1. perovskite-type Mn4C (Pm-3m): r2SCAN meta-GGA DOS within ~0.2 eV of E_F 0.785 states/eV per atom, DOS spin polarization near E_F -29.62 %, largest local spin magnetic moment μ_spin 3.929 Bohr magnetons
2. Si4H8N2S2 (C2/c): r2SCAN+rVV10+SOC orientationally averaged effective hole mass (harmonic average) 4.194 m_e
3. β-magnesium molybdate, under uniaxial strain of +1.5% in the [100] direction: HSE06 hybrid DFT calculated energy band gap 5.4 eV; vs experiment: unstrained MgMoO4 (C2/m): band gap 4.97 eV (single crystal, optical absorption edge)
4. Mg5CuNi2O8 (magnesium copper nickel oxide) (P4/mmm): OFR2 calculated energy band gap 0.0 eV